First-principles data

Rb₃SbF₆ (R3, rhombohedral), sulfur substituting for fluorine (site 1 of 2), 1 in 24; DFT (PBEsol); unit-cell parameter a: 6.795 Å; c-axis lattice parameter: 16.07 Å; mean dopant–nearest-neighbour distance: 2.416 Å; lattice volume change on a per-atom basis: 2.211 %
Zn₂SrP₂ (P3̄m1, trigonal); r2SCAN meta-GGA; unit-cell parameter a: 4.079 Å; c-axis lattice parameter: 7.106 Å [measured: a = 4.1 Å (powder, Guinier X-ray diffraction)]
GaAg₃Au₁₂ (P4/mmm, tetragonal); r2SCAN meta-GGA; unit-cell parameter a: 4.139 Å; c-axis lattice parameter: 16.21 Å
Hf₅Si₃ (P6₃/mcm, hexagonal), cobalt substituting for silicon, 1 in 12; r2SCAN meta-GGA; unit-cell parameter a: 7.841 Å; c-axis lattice parameter: 5.507 Å; mean dopant–neighbour distance over the 11 closest atoms: 2.846 Å; lattice volume change on a per-atom basis: -0.153 %
Cu₃Pt₃Ti₂ (R32, rhombohedral); r2SCAN meta-GGA; unit-cell parameter a: 7.035 Å; c-axis lattice parameter: 8.005 Å
Sb₄Te₃ (R3̄m, rhombohedral), silver substituting for antimony (3-fold site), 1 in 16; DFT (PBEsol); unit-cell parameter a: 4.265 Å; c-axis lattice parameter: 40.06 Å; mean dopant–neighbour distance over the 3 closest atoms: 2.849 Å; lattice volume change on a per-atom basis: -2.894 %
PtSn₂TiSe₈ (P1, triclinic); rVV10; unit-cell parameter a: 3.835 Å; b lattice parameter: 6.737 Å; c-axis lattice parameter: 12.09 Å
CuAu₄ (I4/mmm, tetragonal); r2SCAN meta-GGA; unit-cell parameter a: 2.882 Å; c-axis lattice parameter: 19.66 Å
β-tungsten diphosphide, iron substituting for tungsten, 1 in 12; r2SCAN meta-GGA; unit-cell parameter a: 3.164 Å; b lattice parameter: 11.18 Å; c-axis lattice parameter: 4.985 Å; mean dopant–neighbour distance over the 7 closest atoms: 2.460 Å; lattice volume change on a per-atom basis: -0.650 %
FeLaBa₂O₆ (Fm3̄m, cubic); r2SCAN meta-GGA (remark: not the ground state); unit-cell parameter a: 8.391 Å
NiTi₃ (Pm3̄n, cubic), molybdenum substituting for titanium, 1 in 24; r2SCAN meta-GGA; unit-cell parameter a: 4.912 Å; mean dopant–neighbour distance over the 14 closest atoms: 2.844 Å; lattice volume change on a per-atom basis: -0.289 %
CoRh₃Ru₃ (R3m, rhombohedral); DFT (PBEsol); unit-cell parameter a: 2.652 Å; c-axis lattice parameter: 45.15 Å